Simulation summary

PBE gives Na2 Nb1 O6 Ta1 (R3) a calculated widest gap near the Fermi level of 2.800 eV and a calculated gap between filled and empty levels of 2.800 eV.

PBEsol gives a substitutional B impurity at the Si site (B_Si) in Ge1 O4 Si1 (Cmmm) (sublattice concentration 1/4) a calculated widest gap near the Fermi level of 2.969 eV and a calculated gap between filled and empty levels of 0.000 eV.

LDA gives WSSe (Cm) a calculated widest gap near the Fermi level of 0.774 eV and a calculated gap between filled and empty levels of 0.774 eV. In the lab, WSSe (P3m1) shows an optical gap of 1.89 eV (film, 1 layer, 4 K, reflectance contrast and photoluminescence).

HSE06@PBE gives Ag2 Ge1 S3 (Cm) a calculated widest gap near the Fermi level of 1.671 eV and a calculated gap between filled and empty levels of 1.671 eV. Measurements on Ag2 Ge1 S3 (Cmc21) find a band gap of 1.98 eV (optical absorption edge).

HSE06 gives the neutral I vacancy (V_I) in Cl1 I1 Li2 (R-3m) (calculated in a cell of 28 atoms) a calculated widest gap near the Fermi level of 2.369 eV, a calculated gap between filled and empty levels of 1.478 eV, a net spin moment of the cell of 1 μB and a largest spin moment on one atom of 0.018 μB.

PBE gives a substitutional Ga impurity at the Cd site (Ga_Cd) (site 2 of 2) in Cd1 Se3 Zn2 (P3m1) (sublattice concentration 1/6) a calculated widest gap near the Fermi level of 0.508 eV and a calculated gap between filled and empty levels of 0.000 eV.

PBE0 gives a neutral O interstitial (O_i) in rock-salt lead telluride (Fm-3m) (calculated in a cell of 32 atoms) a calculated widest gap near the Fermi level of 1.834 eV and a calculated gap between filled and empty levels of 1.834 eV. In the lab, undoped PbTe (rock salt, Fm-3m) shows a band gap of 0.19 eV (4 K, earlier experiment).

RPBE predicts that Ga2AlN3 (P3m1) has a calculated widest gap near the Fermi level of 2.061 eV and a calculated gap between filled and empty levels of 2.061 eV. Measurements on Ga2AlN3 (alloy, P63mc) find a band gap of 4.09 eV (film, photoluminescence peak).

HSE06@PBE gives Mg5 O6 Zn1 (C2/m) a calculated widest gap near the Fermi level of 5.324 eV and a calculated gap between filled and empty levels of 5.324 eV.

r²SCAN+D3(BJ) gives the neutral Hf vacancy (V_Hf) in Hf2 S6 Ti1 (C2/m) (calculated in a cell of 27 atoms) (remark: doubtful: the moment doesn't fit the electron count, so bands are partly filled on this k-mesh) a calculated widest gap near the Fermi level of 0.321 eV and a calculated gap between filled and empty levels of 0.000 eV.

PBEsol predicts that a two-dimensional structure of iron phosphorus trisulfide has a calculated widest gap near the Fermi level of 0.304 eV and a calculated gap between filled and empty levels of 0.304 eV.

HSE06@PBE predicts that cotunnite-type lead fluoride has a calculated widest gap near the Fermi level of 5.544 eV and a calculated gap between filled and empty levels of 5.544 eV. Measurements on PbF2 (cubic, Fm-3m) find a band gap of 5.0 eV.

HSE06 gives Au1 Cs2 Cu1 O2 (C2/m) a calculated widest gap near the Fermi level of 2.303 eV and a calculated gap between filled and empty levels of 2.303 eV.

PBEsol gives Hf1 O8 Si2 Zr1 (I-4m2) a calculated widest gap near the Fermi level of 4.645 eV and a calculated gap between filled and empty levels of 4.645 eV.

PBE0@PBE predicts that a substitutional C impurity at the N site (C_N) (site 1 of 4) in α-silicon nitride (sublattice concentration 1/16) has a calculated widest gap near the Fermi level of 3.445 eV, a calculated gap between filled and empty levels of 3.065 eV, a net spin moment of the cell of 1 μB and a largest spin moment on one atom of 0.229 μB. When undoped Si3N4 (P31c) is measured, the optical gap is 5.6 eV (powder, diffuse reflectance edge).

rev-vdW-DF2 predicts that a substitutional Zn impurity at the Cu site (Zn_Cu) in Bi1 Cl2 Cu1 S1 (Cmcm) (x_Zn = 16.7%) has a calculated widest gap near the Fermi level of 0.443 eV and a calculated gap between filled and empty levels of 0.000 eV. Measurements on undoped Bi1 Cl2 Cu1 S1 (Cmcm) find a band gap of 1.44 eV (polycrystal, optical transmission).